{"compound": "Ni3Si4", "space_group": "C2/m", "method": "r²SCAN", "compression modulus [GPa]": 173}
{"compound": "Pt4Cu5Ge", "space_group": "P-1", "method": "r²SCAN", "compression modulus [GPa]": 202}
{"compound": "Zr6SnN", "space_group": "R-3", "method": "r²SCAN", "compression modulus [GPa]": 118}
{"compound": "Mg3PN", "space_group": "P4/mbm", "method": "r²SCAN", "compression modulus [GPa]": 99}
{"compound": "Rb2MgBr4", "space_group": "I4/mmm", "method": "r²SCAN+rVV10", "compression modulus [GPa]": 21}
{"compound": "Y4CN", "space_group": "Imma", "method": "r²SCAN", "compression modulus [GPa]": 79}
{"compound": "CuSO4", "space_group": "P2_1/m", "method": "r²SCAN+rVV10", "compression modulus [GPa]": 28}
{"compound": "Th2Au", "space_group": "I4/mcm", "method": "r²SCAN", "compression modulus [GPa]": 84}
{"compound": "Hf2MoZn", "space_group": "P4/mmm", "method": "r²SCAN", "compression modulus [GPa]": 131}
{"compound": "T′-Pr2CuO4", "method": "r²SCAN", "compression modulus [GPa]": 146, "lab value": "bulk modulus 165 GPa (powder, 30 K, X-ray diffraction under pressure)"}
{"compound": "La6P2Se3S", "space_group": "C2/m", "method": "r²SCAN+rVV10", "compression modulus [GPa]": 78}
{"compound": "Ti2Ta3W", "space_group": "P-1", "method": "r²SCAN", "compression modulus [GPa]": 182}
{"compound": "Zr3MoAl8", "space_group": "R3m", "method": "r²SCAN", "compression modulus [GPa]": 131}
{"compound": "Y2GaSi2", "space_group": "Immm", "method": "r²SCAN", "compression modulus [GPa]": 85}
{"compound": "FeGa2Se4", "space_group": "P-42m", "method": "r²SCAN", "compression modulus [GPa]": 47}
{"compound": "Sb4Se3S3", "space_group": "P2_1/m", "method": "r²SCAN+rVV10", "compression modulus [GPa]": 27}
{"compound": "Cu3SbS3", "space_group": "P2_12_12_1", "method": "r²SCAN", "compression modulus [GPa]": 46}
{"compound": "Ba2Fe2AlF11", "space_group": "P32", "method": "r²SCAN+U", "compression modulus [GPa]": 57}
{"compound": "Ag3CoF6", "space_group": "P2_1/c", "method": "r²SCAN+U", "compression modulus [GPa]": 63}
{"compound": "Sc2AlCrO6", "space_group": "R3", "method": "r²SCAN+U", "compression modulus [GPa]": 202}
{"compound": "Mg2CoAuN", "space_group": "P4/mmm", "method": "r²SCAN", "compression modulus [GPa]": 118}
{"compound": "V6Cr2Al", "space_group": "C2/m", "method": "r²SCAN", "compression modulus [GPa]": 127}
{"compound": "Y6In5Al", "space_group": "Cmmm", "method": "r²SCAN", "compression modulus [GPa]": 62}
{"compound": "PrZn5", "space_group": "P6/mmm", "method": "r²SCAN", "compression modulus [GPa]": 86}
{"compound": "SrGa12O19", "space_group": "P63/mmc", "method": "r²SCAN", "compression modulus [GPa]": 197}
{"compound": "CaAgScTe3", "space_group": "C2/m", "method": "r²SCAN+rVV10", "compression modulus [GPa]": 49}
{"compound": "Y2CoNiB2N2", "space_group": "P-4m2", "method": "r²SCAN", "compression modulus [GPa]": 201}
{"compound": "CaZn2Al3", "space_group": "P6/mmm", "method": "r²SCAN", "compression modulus [GPa]": 69}
{"compound": "Hf5Fe4In", "space_group": "P4/mmm", "method": "r²SCAN", "compression modulus [GPa]": 132}
{"compound": "Ag3Au3Al2", "space_group": "P-62m", "method": "r²SCAN", "compression modulus [GPa]": 125}
{"compound": "BaCoAuP", "space_group": "P4/nmm", "method": "r²SCAN", "compression modulus [GPa]": 75}
{"compound": "TbRu3B2", "space_group": "P6/mmm", "method": "r²SCAN", "compression modulus [GPa]": 237}